Computed values

| Compound | Symmetry | Case | experiment | Theory | Remark | Result |
|---|---|---|---|---|---|---|
| rutile WO2 | P42/mnm | (100) surface, 7.4 Å film | - | BLYP | doubtful: it includes the strain energy of another functional's geometry | surface energy γ 1.50 J/m^2 |
| Pb2MgSeTe2 | P3m1 | Ag substituting for Pb (next to 6 Te), 1 in 8 | - | MACE-MPA-0 (machine-learned potential) | - | substitutional energy 0.84 eV |
| Si2CGe(11-20) surface | R3m, No. 160 | 5.0 Å film | - | DFT-LDA | doubtful: the cell, or its vacuum, may be too small for this result | surface energy γ 0.92 J/m^2 |
| Pd2Si | I4/mmm | neutral Si interstitial, under +1.5% of biaxial strain in the (001) plane, 24-atom cell | - | rev-vdW-DF2 | - | DOS within ~0.4 eV of EF 0.464 states/eV per atom |
| WMo(001) surface | Pmmm, No. 47 | 4.4 Å film | - | PET-MAD-S 1.6 (machine-learned potential) | - | surface energy γ 3.13 J/m^2 |
| zinc-blende magnesium selenide(110) surface | F-43m, No. 216 | 8.4 Å film | - | GGA-PBEsol | - | mean nearest-neighbour (NN) spacing 2.518 Å; film thickness (nucleus to nucleus) 6.636 Å; closest atom–atom distance 2.501 Å |
| CdHgTe2(110) surface | Pmc21, No. 26 | 4.0 Å film | - | PBEsol+D3(BJ) | doubtful: it includes the strain energy of another functional's geometry | surface energy γ 0.36 J/m^2 |
| Ti2HfCN2 | I4/mmm, No. 139 | - | - | GGA-PBE | - | lattice constant a 3.136 Å; c 13.03 Å; crystallographic density Dx 8.146 g cm⁻³; mean nearest-neighbour (NN) spacing 2.124 Å; closest atom–atom distance 2.081 Å |
| CdMgS2 | P3m1 | (11-20) surface, 8.2 Å film | - | SCAN | doubtful: it includes the strain energy of another functional's geometry | surface energy γ 0.54 J/m^2 |
| RhPb2(101) surface | I4/mcm, No. 140 | 6.6 Å film | - | GGA-PBEsol | - | surface energy γ 0.73 J/m^2 |
| rock-salt calcium monoselenide(001) surface | Fm-3m, No. 225 | 14.7 Å film | bulk CaSe (Fm-3m): band gap = 3.85 eV | HSE06@PBE | - | calculated bandgap energy 3.32 eV |
| InGaAlAs3(11-20) surface | P3m1, No. 156 | 6.2 Å film | - | GGA-PBEsol | - | mean nearest-neighbour (NN) spacing 2.476 Å; film thickness (nucleus to nucleus) 4.872 Å; closest atom–atom distance 2.427 Å |